First-principles data

When RuNi (P4/mmm) (+3% shear strain between [001] and [100]) is calculated with DFT (PBEsol), the lowest optical phonon frequency at Γ (imaginary shown as negative) is 176.8 1/cm.
When In2Ga2AlAs5 (#8) (+1% uniaxial strain along [001]) is calculated with DFT (PBEsol) (remark: doubtful: the gap is so narrow that the bands may be crossed or inverted), the calculated energy band gap is 0.14 eV.
We ran rSCAN on WSSe (#187) (remark: doubtful: it includes the strain energy of another functional's geometry) and found that its ΔH_f is -0.76 eV per atom.
We ran DFT-LDA on NiAl4 (#12) (at 10 GPa) and found that its average DOS within approximately ±0.2 eV of the Fermi level is 0.349 states/eV per atom.
We ran DFT (PBEsol) on AgCuCoSn (#216) and found that its ΔH_f is 0.17 eV per atom.
When PdAg (#6) is calculated with DFT (PBEsol), the cell volume per atom is 15.5 A^3/atom.
We ran MACE-MPA-0 (machine-learned potential) on rocksalt vanadium monohydride (remark: doubtful: the cell is unstable against strain in DFT) and found that its isotropic aggregate V_P is 6.558 km s⁻¹, its aggregate shear-wave velocity V_S is 2.498 km s⁻¹ and its θ_D from the mean sound velocity is 423.8 K.
When an atomically thin sheet of MoSSe (+2% biaxial strain in its plane) is calculated with r2SCAN meta-GGA (remark: doubtful), the electron affinity χ is 4.19 eV.
We ran GW (G0W0@PBE) on In2GaAlO6 (#187) (-0.75% biaxial strain in the (0001) plane) and found that its calculated energy band gap is 3.59 eV.
When AuPd9In2 (Cmmm) (at 6 GPa) is calculated with DFT (PBE) (remark: doubtful), the average DOS within approximately ±0.4 eV of the Fermi level is 0.776 states/eV per atom.
We ran DFT (PBEsol) on AgNaCl2 (#166) (remark: without LO-TO splitting) and found that its highest-frequency Γ mode without LO–TO splitting is 186 1/cm.
We ran r2SCAN+rVV10 on Li4GeSiSe6 (Cm) (remark: doubtful: it includes the strain energy of another functional's geometry) and found that its ΔH_f is -0.94 eV per atom.
We ran r2SCAN meta-GGA on Cu2NiAl (#216) and found that its ΔH_f is -0.27 eV per atom.
When AlGaO3 (#155) is calculated with DFT (PBE), the calculated density is 5.101 g/cm^3, the average nearest-neighbor distance is 1.914 Å, the a-axis length is 4.941 Å, the c-axis length is 13.37 Å and the Al-site bond length averaged over the 6 nearest neighbours is 1.944 Å.
We ran PBE+D3(BJ) on VSnTe4 (#10) and found that its cell volume per atom is 27.5 A^3/atom.
When B2 LiHg (+1.5% uniaxial strain along [110], other dimensions held) is calculated with PET-OMat-S (machine-learned potential), the strain energy per atom is 0.803 meV/atom and the tension-positive uniaxial stress is 0.909 GPa.
When RuFe2Pt (#123) (+0.5% biaxial strain in the (001) plane) is calculated with PET-OMat-S (machine-learned potential), the strain energy per atom is 0.365 meV/atom and the ⟨σ_∥⟩ (tension positive) is 0.883 GPa.
We ran GW (G0W0@PBE) on 2H-tungsten(IV) selenide (+3% biaxial strain in the (0001) plane, other dimensions held) (remark: doubtful) and found that its calculated energy band gap is 1.05 eV. Experiment gives WSe2 (P63/mmc) a band gap of 1.2 eV (n-type).
We ran WC on rocksalt lanthanum monosulphide (#225) and found that its B_0 is 91 GPa. In the lab, it shows a bulk modulus of 83 GPa (fcc).
When a sheet of MgCdBr4 is calculated with PBE0, the calculated minimum vertical band gap is 5.554 eV.
When NbReSi (#189) is calculated with DFT (PBE), the ΔH_f is -0.51 eV per atom.
We ran r2SCAN meta-GGA on In2PAs (#115) and found that its shear modulus (VRH average) is 32.13 GPa, its Young's modulus E in the Hill approximation is 82.45 GPa, its C11 is 113.7 GPa, its C12 is 27.07 GPa and its C13 is 49.41 GPa.
When Sr2Fe2O5 (#46) (spins ferromagnetic) is calculated with DFT (PBEsol), the a-axis length is 16.12 Å, the lattice parameter b is 5.396 Å, the c-axis length is 5.353 Å, the calculated density is 5.235 g/cm^3 and the average nearest-neighbor distance is 2.001 Å. In experiments on Sr2Fe2O5 (Ima2), a = 15.598, b = 5.661, c = 5.531 Å (diffraction, on the paper's own axes).
We ran PBE+D3(BJ) on Ga4Te2SeS (#6) (remark: doubtful) and found that its static relative permittivity is 11.4.